Calculated properties

ordered CdSe0.25S0.25Te0.5 (Pm, monoclinic), (001) biaxial strain, ε = -1.2% by PET-OMat-S (machine-learned potential) → volume 31.7 Å³ per atom
SnSi2Ge3 (P3m1, trigonal) by GFN1-xTB (tight binding) → volume 24.6 Å³ per atom
In5GaPAs5 (P3m1, trigonal) by optB88-vdW → volume 28.5 Å³ per atom
MoVS4 (P-6m2, hexagonal), (0001) biaxial strain, ε = +1% by PBE+D3(BJ) → volume 17.1 Å³ per atom
Co4NiSi10 (Immm, orthorhombic) by PBEsol → volume 12.6 Å³ per atom
In5YN6 (P31m, trigonal) by SCAN → volume 16.0 Å³ per atom
cubic LaAlO3 (Pm-3m, cubic), uniaxial [110] strain of -3% by PET-OMAD-S (machine-learned potential) → volume 10.7 Å³ per atom; vs experiment: unstrained LaAlO3 (Pm-3m): volume 11.11 Å³/atom (diffraction)
CaCd2P2 (P-3m1, trigonal), uniaxial [11-20] strain of +0.8% by MACE-MPA-0 (machine-learned potential) → volume 23.1 Å³ per atom; vs experiment: unstrained CaCd2P2 (P-3m1): volume 22.28 Å³/atom (diffraction)